Calculations on AgBSe2 in No. 2 with r2SCAN yield a non-SOC r2SCAN band gap of 1.15 eV.
Calculations on ScVO4 in No. 14 with r2SCAN yield a non-SOC r2SCAN band gap of 1.31 eV. In the lab, ScVO4 (I41/amd) shows an optical gap of 3.49 eV (77 K, lowest band of the luminescence excitation spectrum).
Calculations on ThAgAsO in No. 129 with r2SCAN yield a non-SOC r2SCAN band gap of 0.21 eV.
With r2SCAN, we obtain for Rb5NbS4F2 in No. 38 a non-SOC r2SCAN band gap of 2.97 eV.
With r2SCAN, we obtain for C5H8N4O in P21/c a non-SOC r2SCAN band gap of 4.18 eV.
With r2SCAN, we obtain for Na2CaMgSb2 in No. 26 a non-SOC r2SCAN band gap of 1.33 eV.
With r2SCAN, we obtain for Ba4O3F2 in No. 12 a non-SOC r2SCAN band gap of 3.28 eV.
Calculations on C9H10O4 in P-1 with r2SCAN yield a non-SOC r2SCAN band gap of 3.39 eV.
Calculations on Cs2SeCl6 in No. 225 with r2SCAN yield a non-SOC r2SCAN band gap of 2.72 eV.
Calculations on LaP2 in Cc with r2SCAN yield a non-SOC r2SCAN band gap of 0.73 eV.
With r2SCAN, we obtain for La2MgS4 in No. 62 a non-SOC r2SCAN band gap of 3.21 eV.
Calculations on ZnGaCl4 in P-1 with r2SCAN yield a non-SOC r2SCAN band gap of 3.68 eV.
Calculations on C6H4KN3O3S in No. 19 with r2SCAN yield a non-SOC r2SCAN band gap of 3.55 eV.
With r2SCAN, we obtain for double perovskite Ba2YSbO6 a non-SOC r2SCAN band gap of 4.76 eV.
Calculations on Cs4V2Se7 in No. 12 with r2SCAN yield a non-SOC r2SCAN band gap of 0.95 eV.
Calculations on LiSbO3 in No. 52 with r2SCAN yield a non-SOC r2SCAN band gap of 3.18 eV.